DFT results

In the lab, In0.5Al0.5P (zincblende random alloy, F-43m) shows a smallest direct gap of 2.6 eV (film, low-temperature optical absorption). Within GW (G0W0 from PBE), ordered In0.5Al0.5P (P-4m2, #115) (under uniaxial strain of +0.5% in the [110] direction) is found to have a calculated direct band gap of 2.270 eV. Within HSE06@PBE, WSeTe (P-3m1, #164) (+2% (0001) biaxial strain, out-of-plane dimension fixed) is found to have a calculated direct band gap of 1.478 eV.